## Ba4PdPt3Si4 (P-6m2)
r2SCAN meta-GGA results
atomic volume: 25.7 A^3/atom

## Rb4CaF6 (R-3c)
r2SCAN+rVV10 results
E_f: -3.28 eV atom⁻¹

## NaLiHfZr3N6 (P3112, trigonal)
GGA-PBEsol results
atomic volume: 11.8 A^3/atom

## WIr (Pmma), (100) surface
r2SCAN meta-GGA results
remark: on the first side of (100), with the saddle 0.32 eV below the gas
r2SCAN activation energy for H2O dissociation from the gas phase: 0.00 eV

## MnTiO4 (Cmmm, orthorhombic), species: H2
r2SCAN+U results
energy liberated on incorporation of H2: 2.50 eV per molecule
relative mass taken up as H2 in the first step: 0.60 %

## BaGa2Se4 (Cccm)
HSE06 hybrid DFT results
atomic volume: 29.6 A^3/atom

## ZrNi3Zn9 (C2/m)
r2SCAN meta-GGA results
net magnetic moment μ: 0.00 μB per atom

## Li2PdAl (F-43m, cubic)
r2SCAN meta-GGA results
bulk modulus B: 73 GPa

## Bi4Ti9O18 (P-1, triclinic)
r2SCAN meta-GGA results
ρ: 5.12 g/cm³
cohesion energy: 6.12 eV atom⁻¹
DOS(EF): 0.198 per eV per atom

## As2S3 (Pmn21), (010) surface
r2SCAN+rVV10 results
γ_surf: 0.12 J m-2

## La4Ta2O11 (P42/n, tetragonal)
r2SCAN meta-GGA results
bulk modulus B: 117 GPa

## GdAlO3 perovskite (Pnma)
HSE06 hybrid DFT results
calculated energy gap: 6.92 eV
experiment: optical gap 7.08 eV (host exciton energy)

## Ga33O47 (Pm)
r2SCAN meta-GGA results
ρ: 5.82 g/cm³
energy relative to competing phases: 28 meV atom⁻¹

## BaLa2NiO5 (P4/nmm, tetragonal)
r2SCAN+U results
largest local moment: 1.59 μ_B
saturation magnetisation μ_0M_s: 0.00 T
FM stabilisation energy against the most favourable competing order: -140 meV per magnetic atom

## AlHfSbO6 (P42nm, tetragonal)
r2SCAN meta-GGA results
net magnetic moment μ: 0.00 μB per atom

## Rb4Mg2S5 (P1, triclinic)
r2SCAN+rVV10 results
largest {hkl} Wulff area fraction: 26 %
flatness of the equilibrium crystal shape: 1.18

## TiWN3 (Cmcm)
GGA-PBEsol results
elastic shear modulus: 155 GPa
Young's modulus E: 397 GPa

## AuVO3 (Pbcm)
r2SCAN meta-GGA results
E_f: -1.68 eV atom⁻¹

## W3Te4 (R-3), (10-11) surface
r2SCAN meta-GGA results
remark: on (10−11), next to Te and W
r2SCAN activation energy for H2 dissociation from the gas phase: 1.29 eV
dissociation barrier of adsorbed H2 (r2SCAN): 1.83 eV
ETS for H2 dissociation in r2SCAN: 1.29 eV
r²SCAN co-adsorption energy of adjacent H2 fragments: 0.43 eV

## Ta6MoN7 (P31, trigonal), H interstitial (H_i)
r2SCAN meta-GGA results
binding energy of a single interstitial H atom: -1.44 eV
relaxation volume of one H interstitial: 2.8 Å³
total magnetic moment of the cell with one extra H atom relative to the pristine cell: 0.00 μ_B

## (041)-oriented Y3Ni2Si3 surface (Cmcm, orthorhombic), no spin
r2SCAN meta-GGA results
γ_surf: 1.27 J m-2

## LaZnAsO (R-3m)
r2SCAN+rVV10 results
ρ: 6.36 g/cm³
energy relative to competing phases: 33 meV atom⁻¹
cohesion energy: 5.02 eV atom⁻¹

## NaHf2SnB3 (P-3m1, trigonal)
r2SCAN meta-GGA results
E_f: -0.73 eV atom⁻¹

## GeSiSe4 (I-4, tetragonal)
r2SCAN+rVV10 results
net magnetic moment μ: 0.00 μB per atom

## Na7O2(PO4) (Cm, monoclinic)
GGA-PBEsol results
calculated energy gap: 1.82 eV

## Ni2Th7O12 (P-3m1, trigonal)
r2SCAN meta-GGA results
calculated energy gap: 0.00 eV

## ScHfW3C5 (Pmma, orthorhombic)
r2SCAN meta-GGA results
elastic shear modulus: 221 GPa
Young's modulus E: 538 GPa

## CuPSe2 (C2/c)
r2SCAN+rVV10 results
net magnetic moment μ: 0.00 μB per atom

## Mn11IrSe12 (C2/m, monoclinic)
r2SCANh results
atomic volume: 19.8 A^3/atom

## Lu2MgO4 (Fd-3m, cubic)
r2SCAN meta-GGA results
ρ: 7.70 g/cm³
energy relative to competing phases: 135 meV atom⁻¹
cohesion energy: 6.58 eV atom⁻¹

## ZrOsTe (F-43m)
HSE06 hybrid DFT results
calculated direct gap Eg^dir: 0.98 eV
calculated band gap in the presence of spin-orbit coupling: 0.79 eV

## PbCd3Si2O9 (P21/c, monoclinic)
r2SCAN meta-GGA results
atomic volume: 12.9 A^3/atom